Computed values

| crystal | symmetry | case | method | remark | result | measured |
|---|---|---|---|---|---|---|
| PdNiGe$_{2}$ (palladium nickel germanide) | Pmn2$_{1}$ | uniaxially strained by +2.4% along [010] | DFT (PBEsol) | - | theoretical energy band gap 0.00 eV | - |
| ScPb$_{2}$NbO$_{6}$ (scandium lead niobium oxide) | Amm2 | - | DFT (PBEsol) | - | harmonic average of the effective mass of holes over crystal directions 0.612 m_e | - |
| HfSn$_{3}$O$_{8}$ (hafnium tin oxide) | P$\bar{4}$m2 | - | DFT (PBEsol) | - | mass density 8.120 g/cm³; ⟨d$_{NN}$⟩ 2.037 Å; lattice parameter a 3.561 Å; unit-cell parameter c 10.69 Å; mean bond length between the Sn site and its 4 nearest neighbours 2.041 Å | - |
| zincblende SiSn | - | uniaxially strained by +1% along [111] | DFT (PBE) | without LO-TO splitting | top zone-centre optical mode 333 cm⁻¹ | - |
| intermetallic TiMo | Cmmm | - | PET-OMAD-S (machine-learned potential) | - | enthalpy of formation -0.09 eV/atom | - |
| anatase hafnium dioxide | I4$_{1}$/amd | - | DFT (PBE) | - | harmonic average of the effective mass of holes over crystal directions 1.075 m_e | - |
| BaSe$_{2}$ (barium diselenide) | I4/mmm | - | PET-OMAD-S+D3(BJ) (machine-learned potential) | - | mean atomic volume 29.3 Å3/atom | BaSe2 (C2/c): volume 33.10 Å³/atom (diffraction) |
| zincblende zinc monoselenide | F$\bar{4}$3m | uniaxially strained by -1.2% along [110] | DFT (PBE) | - | harmonic average of the effective mass of holes over crystal directions 0.223 m_e; E$_{strained}$ − E$_{unstrained}$ 0.905 meV atom⁻¹; uniaxial stress (+ tensile, − compressive) -0.908 GPa | unstrained ZnSe (F-43m): hole mass 0.6 m_e (density-of-states) |